{"compound": "amorphous oxide of In and Zn in the atomic ratio 1:3", "system": "Zn atom (bonded to 4 O; 3.59 Å from the defect) at interstitial H (charge +1; as a hydroxyl; nearest metals Zn at 2.5 Å, Zn at 2.5 Å, Zn at 2.6 Å, Zn at 2.6 Å and Zn at 2.6 Å)", "method": "HSE06 on r2SCAN geometries", "remark": "such values missed their lab check; a learned potential made the glass; includes a lasting rearrangement of the glass", "⁶⁷Zn C_Q [MHz]": 24.2}
{"compound": "Ir", "space_group": "Fm-3m", "system": "free-standing 1.68 nm diameter [100] nanowire, 60 atoms per repeat, 300 K, current along the wire", "method": "RPBE on rescaled r2SCAN geometries", "remark": "not checked against measurements; the k-mesh may miscount a channel", "G_ball [G₀]": 23.2, "ballistic conductance per unit cross-sectional area [×10¹⁵ S/m²]": 0.794, "ballistic conductance per unit area relative to bulk": 0.395, "σ/σ_bulk in the constant relaxation time approximation with τ = τ_bulk": 0.190}
{"compound": "the aqueous reaction H2O + GeF3(OSiH3) → SiH3(OH) + GeF3(OH)", "system": "undissociated molecules at 1 mol/L in pure water, no explicit solvent", "method": "ωB97M-V/C-PCM//B3LYP-D4", "remark": "checked against only a few measurements", "reaction free energy at 25 °C [kJ/mol]": -4.5}
{"compound": "bond scission of adsorbed CH2CHCHCHO that gives CH2CHCHCO* and H* on rhodium (111)", "method": "harmonic transition-state theory on r2SCAN+rVV10//rev-vdW-DF2", "remark": "the same calculation in rev-vdW-DF2 missed its lab check on barriers; the slab's lower magnetic state isn't used", "log10(kf/s⁻¹) at 200 °C": 10.9, "log10(kf/s⁻¹) at 300 °C": 11.3, "log10(kf/s⁻¹) at 400 °C": 11.5, "log10 of the reverse rate constant in s⁻¹ at 300 °C, per site at unit coverages": 7.3}
{"compound": "HF-induced splitting of the Si–N bond in a water-solvated silicon nitride cluster (Si(NH2)2F-NHSiH3)", "system": "6 extra explicit H2O, [etchant] = 1 M, associative pathway", "method": "LC-ωPBE-D3(BJ)/SMD//B3LYP-D4", "remark": "this method missed its lab check", "ΔG(separated reactants → product complex) at 25 °C [kJ/mol]": -104.2}
{"compound": "gaseous WF3(NH2)", "system": "name: amidotrifluorotungsten", "method": "ωB97X-D3(BJ)", "center-to-ligand d_min(W–F) [angstrom]": 1.837, "max. central atom-ligand distance d(W-F) [angstrom]": 1.866, "distance between the tungsten and nitrogen atoms [angstrom]": 1.927, "smallest F–W–F valence angle [degrees]": 93, "largest angle subtended at W by two F atoms [degrees]": 175, "narrowest F–W–N angle [degrees]": 87}
{"compound": "CH3 on Si(100)-(2×1) bearing an OH–H pair on every dimer in the same-side (non-alternating) arrangement along the row", "system": "coverage 0.85 per nm², reacted: CH4 (with H from the surface, unbound)", "method": "rev-vdW-DF2//r2SCAN+rVV10", "remark": "not checked against measurements; other products may be lower", "reactive adsorption energy E_ads vs. gas-phase adsorbate (more negative = stronger binding) [eV]": -1.48}
{"compound": "H atom transfer from adsorbed CH3OH to the Al-terminated Al3Ti(110) surface, leaving CH3O*", "method": "optB88-vdW//rev-vdW-DF2", "remark": "the same calculation in rev-vdW-DF2 missed its lab check", "activation energy (Ea) relative to the adsorbed reactant state [eV]": 0.53, "transition-state level on the energy profile, with the gas-phase reactant as zero [eV]": -0.18}
{"compound": "gas-phase reaction SbEt3 → SbHEt2 + C2H4", "method": "ωB97M-V//PBE0-D3(BJ)", "remark": "not checked against measurements", "enthalpy of reaction at 298 K [kJ/mol]": 107.9, "Gibbs free energy change of the reaction at 298 K and 1 bar [kJ/mol]": 59, "Gibbs free energy change of the reaction at 500 K and 1 bar [kJ/mol]": 25, "Gibbs free energy change of the reaction at 700 K and 1 bar [kJ/mol]": -9}
{"compound": "bond-scission step acac(ad) → CH3C(O)CHC(CH2)O(ad) + H(ad) on the Pt(111) facet", "system": "acac: acetylacetonate", "method": "harmonic transition-state theory on r2SCAN+rVV10//rev-vdW-DF2", "remark": "the same calculation in rev-vdW-DF2 missed its lab check on barriers", "log10(kf/s⁻¹) at 200 °C": 7.8, "log10(kf/s⁻¹) at 300 °C": 8.8, "log10(kf/s⁻¹) at 400 °C": 9.5, "log10 of the reverse rate constant in s⁻¹ at 300 °C, per site at unit coverages": 3.6}
{"compound": "amorphous oxide of Ga and Zn in the atomic ratio 1:1", "system": "O atom (of a hydroxyl; neighbours Ga at 1.85 Å (which has 4 O), Zn at 2.03 Å (4 O), Zn at 2.47 Å (3 O); H at 0.977 Å; 0.98 Å from the defect) at interstitial H (charge -1; as a hydroxyl; nearest metals Ga at 2.5 Å, Ga at 2.5 Å, Zn at 2.5 Å, Zn at 2.6 Å and Zn at 2.8 Å)", "method": "r2SCAN ΔSCF", "remark": "a learned potential made the glass; metals trap two of the electrons, and in HSE06 such forms are almost never as stable as charge +1; without the cell's charged background, about 0.2 eV higher per unit of positive charge", "EB(O 1s) − ⟨EB(O 1s, defect-free film)⟩ [eV]": 0.88}
{"compound": "amorphous InGaZnO4", "system": "Ga atom (bonded to 4 O; 3.55 Å from the defect) at interstitial H (charge +1; as a hydroxyl; nearest metals In at 2.6 Å, In at 2.7 Å, Ga at 3.0 Å, Ga at 3.0 Å and Zn at 3.4 Å)", "method": "LAK on r2SCAN geometries", "remark": "such values missed their lab check; a learned potential made the glass", "C_Q(⁷¹Ga) [MHz]": -8.7}
{"compound": "an O vacancy near the interface of SiO2 on Si(001)", "system": "0.0 Å into the Si from interface 1, total charge 0, reaction: Si-Si + H2 → Si-H + H-Si", "method": "r2SCAN+rVV10", "remark": "one path at one site in one model; the reactants have a lower arrangement; not checked against measurements", "formation energy of the initial state from the neutral site and gas-phase H2 [eV]": 0.82}
{"compound": "B19 MgCd", "system": "c > a > b", "method": "r2SCAN meta-GGA", "unit cell dimension a [angstrom]": 4.954, "b-axis lattice constant [angstrom]": 3.213, "lattice parameter c [angstrom]": 5.247, "measured": "a = 5.005, b = 3.227, c = 5.277 Å (diffraction, on the paper's own axes)"}
{"compound": "atomic B adsorbed on Al-terminated θ-CuAl2(001)", "method": "optB88-vdW//rev-vdW-DF2", "remark": "the same calculation in rev-vdW-DF2 missed its lab check", "formation energy (reference species: BH3(g), H2(g)) [eV]": -0.33}
{"compound": "CH3CH2CH2CH2 adsorbate on the Co/Si-terminated CoSi(100) facet", "method": "rev-vdW-DF2", "smallest bond length between C of the adsorbate and Si of the surface [angstrom]": 1.94, "C-H bond length of the adsorbed species [angstrom]": 1.14, "length of the longest C-C bond within the adsorbed species [angstrom]": 1.53}
{"compound": "amorphous phase of In-Ga-Zn-O with 10:1:1 cation stoichiometry", "system": "O atom (bonded to 2 In and 1 Ga; 3.64 Å from the defect) at an O vacancy holding one H (charge +1; as H on metal; the missing O was bonded to 4 In; nearest metals In at 2.0 Å, In at 2.3 Å, In at 2.6 Å, In at 2.7 Å and Ga at 3.4 Å)", "method": "HSE06 on r2SCAN geometries", "remark": "such values missed their lab check; a learned potential made the glass", "oxygen-17 quadrupolar coupling C_Q [MHz]": 4.70}
{"compound": "breakdown of Ti(NH3)I already adsorbed on N/Ti-terminated TiN(100) into TiI* and NH3*", "method": "RPBE//rev-vdW-DF2", "remark": "this method puts whole depositions too far uphill", "energy change of the surface reaction, each species adsorbed on its own [eV]": 0.43}
{"compound": "tetragonal P42/nmc ZrO2 with Ca substituting 3.12% of the cation sites and charge-compensating vacancies on 1.56% of the O sites", "system": "-2% biaxial strain relative to the polar phase's (001) plane, lowest-energy orientation for this phase, one Zr31CaO63 SQS cell", "method": "GGA-PBEsol", "remark": "the same calculation in r2SCAN+rVV10 missed its lab check", "total energy relative to the ferroelectric orthorhombic (Pca2_1) film [meV per formula unit]": 4.0}
{"compound": "O-precovered Ru(0001) (0.25 ML, hcp sites, 2×2)", "system": "surface Ru atom (bonded to 9 Ru, and to C of the adsorbate; 1.2 Å below the adsorbate-free surface's top heavy atom) beside the adsorbed product of the step RuCp2 → Ru(C5H5)* + C5H5*, adsorbed at a surface density of 0.99 × 10¹⁴ per cm²", "method": "PBEsol ΔSCF on r2SCAN+rVV10 geometries", "remark": "its lab check passed, but had no case like this; the product may have lower forms", "EB(Ru 3d5/2) (EF = 0, calibrated to one experimental line) [eV]": 279.69, "Ru 3d5/2 binding energy shift relative to the substrate peak [eV]": -0.30}
{"compound": "the reaction HI* → H* + I* on Ru/Si-terminated CsCl-type RuSi(110)", "method": "rev-vdW-DF2", "remark": "this method missed its lab check; the saddle is mainly another motion than the bond's breaking", "activation energy (Ea) relative to the adsorbed reactant state [eV]": 0.03, "transition-state level on the energy profile, with the gas-phase reactant as zero [eV]": -0.54}
{"compound": "the gas-phase ligand exchange MoH2Cp2 + Al(CH3)2Cl → MoHCp2Cl + AlH(CH3)2", "method": "ωB97M-V//ωB97X-D3(BJ)", "remark": "not checked against measurements; the saddle lies below the separated products", "298 K activation enthalpy for the singlet channel measured from the separated-reactant asymptote [kJ/mol]": 90.1}
{"compound": "wurtzite GaN", "space_group": "P63mc", "system": "interstitial Li, charge +1", "method": "HSE06 hybrid DFT", "interatomic distance r(Li–N) to the 4th closest N atom [angstrom]": 2.58, "Li–N stretching force constant for the 4th nearest N atom [eV/Å²]": -1.0}
{"compound": "NiSi", "space_group": "Pnma", "system": "Fe migration by the vacancy mechanism, on Ni's site, paired with a vacancy of Ni, axes b < a < c", "method": "RPBE on r2SCAN geometries", "remark": "not checked against measurements", "solute–vacancy binding energy (positive = attractive) [eV]": 0.04}
{"compound": "aniline adsorbed on bare Mo(110)", "system": "coverage 0.89 per nm², intact", "method": "r2SCAN+rVV10", "Bader net charge on the adsorbed molecule or its fragments [e]": -0.97, "work function shift upon adsorption [eV]": -1.18}
{"compound": "H atom transfer from adsorbed CH3CH(CH3)NCHCNC(CH3)CH3 to the Si-terminated NiSi2(111) surface, leaving CH3CH(CH3)NCHCNC(CH2)CH3*", "method": "RPBE//rev-vdW-DF2", "activation energy (Ea) relative to the adsorbed reactant state [eV]": 0.78}
{"compound": "gaseous BCl(NMe2)2", "system": "name: chlorobis(dimethylamino)borane", "method": "PBE0-D3(BJ)//ωB97X-D3(BJ)", "ionisation energy (vertical) [eV]": 7.91}
{"compound": "uncovered (0001) face of cobalt", "system": "O atom (in CO; bonded to C) of reacted Mo(CO)6 (split into C5MoO5 (on Co) and CO (on Co)), adsorbed at a surface density of 1.19 × 10¹⁴ per cm²", "method": "PBEsol ΔSCF on r2SCAN+rVV10 geometries", "remark": "its lab check passed, but had no case like this; other products may be lower", "EB(O 1s) (EF = 0, calibrated to one experimental line) [eV]": 530.78}
{"compound": "HfO2", "space_group": "Pca21", "system": "interstitial H, in the lowest form on its migration path", "method": "HSE06 hybrid DFT", "remark": "a rival form or path lies close; not checked against measurements", "algebraically smallest eigenvalue of Pij, the elastic dipole tensor, in the +1 charge state with EF at the valence-band edge (positive if the crystal expands) [eV]": -1.8, "elastic dipole tensor, middle principal component, q = +1, EF at VBM, positive if the defect expands the lattice [eV]": 3.5, "largest elastic dipole eigenvalue at charge +1, Fermi energy at the valence-band maximum (positive if the lattice expands) [eV]": 5.3}
{"compound": "amorphous oxide of In and Ga in the atomic ratio 1:1", "system": "O atom (neighbours In at 2.04 Å (which has 3 O), In at 2.07 Å (5 O), In at 2.10 Å (6 O); 2.98 Å from the defect) at an O vacancy holding one H (charge 0; as H on metal; the missing O was bonded to 1 In and 2 Ga; nearest metals In at 1.6 Å, Ga at 2.0 Å, Ga at 2.7 Å, Ga at 3.5 Å and In at 3.7 Å)", "method": "HSE06 on r2SCAN geometries", "remark": "a learned potential made the glass; this form is never the stable one in HSE06", "s contribution to the local spin moment in the PAW sphere [electrons]": 0.005, "p spin population ρp inside the atom's PAW sphere [electrons]": 0.061}
{"compound": "Zr(NMe2)4 adsorbed on bare RuAl(110)", "system": "molecular adsorption, coverage 1.00 nm⁻²", "method": "rev-vdW-DF2", "remark": "the same calculation in r2SCAN+rVV10 missed its lab check", "adsorption energy, negative when adsorption is favourable [eV]": -3.05}
{"compound": "tetragonal BaTiO3(001) thin film (space group P4mm) with chromium (001) top and bottom electrodes shorted together", "system": "16 cation planes thick, ending in TiO2 below and BaO above, bcc Cr strained to fit the film, single domain, polarized away from the top interface, planes counted from the interface that the polarization points away from", "method": "r2SCAN+rVV10", "remark": "not checked against measurements; an interface reacted", "out-of-plane polar cation–anion displacement δz in cation plane 7 [angstrom]": 0.14, "out-of-plane polar cation–anion displacement δz in cation plane 8 [angstrom]": 0.15, "out-of-plane polar cation–anion displacement δz in cation plane 9 [angstrom]": 0.14, "out-of-plane polar cation–anion displacement δz in cation plane 10 [angstrom]": 0.15, "out-of-plane polar cation–anion displacement δz in cation plane 11 [angstrom]": 0.13, "out-of-plane polar cation–anion displacement δz in cation plane 12 [angstrom]": 0.14}